Calculated properties

| compound | symmetry | case | theory | remark | result | experimental value |
|---|---|---|---|---|---|---|
| FePt4Pd4 | I4/mmm | - | PBEsol | - | transverse speed of sound in a polycrystal 2.254 km/s; elastic Debye temperature 309.2 K | - |
| Na2 Ni1 O4 Pb1 | No. 10 | neutral Na vacancy (site 1 of 2), 32-atom supercell, elemental reference states | r²SCAN | - | formation energy 3.1 eV | - |
| AuAg | Pmma | - | r²SCAN | - | volume 17 Å³ per atom | - |
| HfZr3Pd2 | P4mm | - | r2SCAN+rVV10 | - | density of states within about 0.2 eV of the Fermi level 0.657 states/eV per atom | - |
| Cu1 Ga3 Sc2 | No. 156 | (11-20) facet, d<sub>slab</sub> = 8.4 Å | PBEsol | - | work function 4.3 eV | - |
| La2 Mg1 Nb1 O6 | No. 148 | N substitutional on O, substitution level 1/18 | HSE06 | - | substitution energy 1.5 eV | - |
| CrB-type NbB | - | - | r²SCAN | - | volume 11 Å³ per atom | volume = 11.39 Å³/atom (diffraction) |
| HfTeSCl2 | Cm | - | MACE-MPA-0 (machine-learned potential) | doubtful: it includes the strain energy of another functional's geometry | formation energy -1.3 eV per atom | - |
| Gd<sub>2</sub>Zr<sub>2</sub>O<sub>7</sub> pyrochlore | - | S substitutional on O (next to 2 Zr), substitution level 1/28 | HISS | - | theoretical widest gap near the Fermi level 4.988 eV; theoretical gap between filled and empty levels 4.988 eV; net spin moment of the cell 56 μB; largest spin moment on one atom 6.941 μB | - |
| Au2 Ba1 Ge1 Te4 | No. 23 | (010) facet, d<sub>slab</sub> = 7.9 Å | HSE06 | - | electron affinity 4.1 eV | - |
| In2Te | Cmcm | (010) surface, 6.5 Å film | HSE06 | - | theoretical band gap 0.0 eV | - |
| VMn2Co | Fm-3m | (110) surface, 8.0 Å film | PBEsol | doubtful | surface energy 2.9 J/m² | - |
| ordered Na<sub>0.5</sub>Li<sub>0.5</sub>CN | No. 26 | - | v2-sregTM | doubtful | mean electron effective mass 1.87 electron masses | - |
| Sc4Ni3PtPd4Zn2Cd2 | Fmm2 | - | MACE-MPA-0 (machine-learned potential) | - | formation energy -0.6 eV per atom | - |
| ordered Hf<sub>0.5</sub>Zr<sub>0.5</sub>S<sub>0.5</sub>Se<sub>1.5</sub> | No. 8 | 2D slab, 1 monolayer | HISS | - | electron affinity 5.0 eV | - |
| Ag6BiAsO8 | R3 | - | vdW-DF3-opt2 | doubtful: it includes the strain energy of another functional's geometry | energy of mixing from Ag3AsO4 and Ag3BiO4 in the R3c structure 52.34 meV/atom | - |